Cu2V2O7 (P-1): calculated and measured properties

Bulk modulus. Calculations give 36 GPa with r2SCAN+U+rVV10, 82 GPa with r2SCAN+U and 77.8 GPa with r²SCAN. Experiment gives 67 GPa (give or take 8, at room temperature, by x-ray diffraction under pressure, on a single crystal).

Volume. Calculations give 12.2 Å³/atom with r2SCAN+U, 12.14 Å³/atom with r²SCAN and 12.73 Å³/atom with r2SCAN+U+rVV10. Experiment gives 12.24 Å³/atom (diffraction).